Computed values

crystal	symmetry	system	functional	remark	result	experiment
La3Bi2Te	Immm	-	RPBE	-	Ead of H using RPBE 0.33 eV; RPBE-calculated adsorption energy E_ads for OH -1.14 eV; H adsorption energy minus OH adsorption energy (RPBE) 1.47 eV	-
perovskite ZnGeO3	Pnma, #62	-	HSE06	-	electron Fermi-surface complexity factor calculated with the HSE06 hybrid functional 1; HSE06 electron effective mass along the lightest direction 0.26 mₑ; HSE06 electron effective mass along the heaviest direction 0.28 mₑ; assured electron complexity factor (HSE06) 1; assured electron density-of-states effective mass (HSE06) 0.27 mₑ; minimum vertical separation between the two lowest conduction bands near the CBM (HSE06, up to 5 eV) 3.03 eV	-
Li3Ba2TaN4	C2/c, #15	-	r2SCAN	-	ρ 5.73 g/cm3; formation energy with respect to competing phases -9 meV/atom; cohesive energy of the solid 4.62 eV per atom	-
Ag24VSb7S32	Cm, #8	(100) face	r2SCAN	-	surface energy 0.19 J m⁻²	-
Ba3Pt4Bi4	Immm	-	r2SCAN	-	V/N 29.4 Å3/atom	-
VMoSi4	P2, #3	-	r2SCAN	-	ρ 5.55 g/cm3; formation energy with respect to competing phases 15 meV/atom; cohesive energy of the solid 5.28 eV per atom; total DOS at the Fermi energy 0.35 per eV per atom	-
Nb5Ga2Sb	I4/mcm, #140	(211) face	r2SCAN	-	surface energy 2.22 J m⁻²	-
Ba2MgAsP	Cmc2_1, #36	(130) face	r2SCAN	-	surface energy 0.59 J m⁻²	-
AgHg2GaSe4	I-4, #82	(102) face	r²SCAN+rVV10	-	surface energy 0.38 J m⁻²	-
AgSbSe	Pnma, #62	F interstitial defect	the study of a defect (r²SCAN+rVV10, against HSE06's band edges)	-	E_f(defect) at EF = (EV + EC)/2 for the most favorable chemical potentials 0.57 eV; energy to form the interstitial from its elemental reservoir at a mid-gap Fermi level -2.78 eV	-
Sr2PdZn	Amm2, #38	-	r²SCAN+rVV10	-	compression modulus 34 GPa	-
TaNi3Pt4	I4/mmm, #139	-	r2SCAN	-	V/N 13.8 Å3/atom	-
Zn2SiTe4	I-42m	-	r²SCAN+rVV10	-	compression modulus 36 GPa	-
CaLaMgTaO6	P21	-	r²SCAN+rVV10	-	theoretical bandgap energy 4.82 eV	-
V6SiC3	P21/m	(10-1) surface	r2SCAN	-	work function φ 4.32 eV	-
Mg2SeS	R-3m	-	r2SCAN	-	formation energy -1.56 eV per atom	-
Ti47CrIn16	Cm, #8	-	r2SCAN	-	ρ 5.87 g/cm3; formation energy with respect to competing phases 10 meV/atom; cohesive energy of the solid 4.28 eV per atom; total DOS at the Fermi energy 0.73 per eV per atom	-
V3W3Si2	R32, #155	-	r2SCAN	-	elastic shear modulus 153 GPa; Young's modulus 384 GPa	-
DyHf4N6	C2/m	neutral N vacancy, N-rich	r2SCAN	-	formation energy 3.89 eV	-
Ti9C2N4	P-3c1, #165	(10-12) face	the study of adsorption in HSE06 (starting from r²SCAN's structures)	-	energy of hydrogen adsorption with the Heyd–Scuseria–Ernzerhof (HSE06) functional -1.23 eV; energy of nitrogen adsorption with the Heyd–Scuseria–Ernzerhof (HSE06) functional -2.16 eV; hydrogen adsorption energy minus nitrogen adsorption energy with the HSE06 hybrid functional 0.93 eV	-
LiAgInF5	C2/c, #15	-	r²SCAN+rVV10	-	ρ 4.88 g/cm3; formation energy with respect to competing phases 46 meV/atom; cohesive energy of the solid 3.96 eV per atom	-
ZrSnS3	Pnma, #62	-	evGW0 from r²SCAN	-	minimum direct band gap (evGW0) 1.93 eV	band gap 1.16 eV (powder, optical measurement)
AgCuInGaTe4	I-4, #82	neutral Cu monovacancy, Cu-rich regime	r²SCAN+rVV10	-	formation energy 0.16 eV	-
Pt7Ge(SO4)8	P-1, #2	(111) face	r2SCAN	may be polar	surface energy 0.44 J m⁻²	-
Ga2GeSe	I-42d	(110) surface	r2SCAN	-	surface energy 0.63 J m⁻²	-
GeW2O8	P2/c	(111) surface	r2SCAN	-	surface energy 0.46 J m⁻²	-
Zr3GeC2	P63/mmc	-	r2SCAN	-	compression modulus 172 GPa	-
V3GeN	Cmcm	neutral N vacancy, N-rich	PBEsol	-	formation energy 3.22 eV	-
Ag2MgSiS4	I-4	-	HSE06	-	theoretical minimum vertical gap between the valence and conduction bands 3.19 eV; ρ 3.77 g/cm3; formation energy with respect to competing phases -9 meV/atom	-
LaNd63	Fm-3m, #225	-	r2SCAN	4f moments left out	net magnetization 0.00 μB per atom	-
ordered Y2Te2.5S0.5	C2/m, #12	-	r²SCAN+rVV10	-	net magnetization 0.00 μB per atom	-
Ni4Au2Si7	C2/m, #12	(010) face, nonmagnetic calculation	r2SCAN	-	surface energy 1.47 J m⁻²	-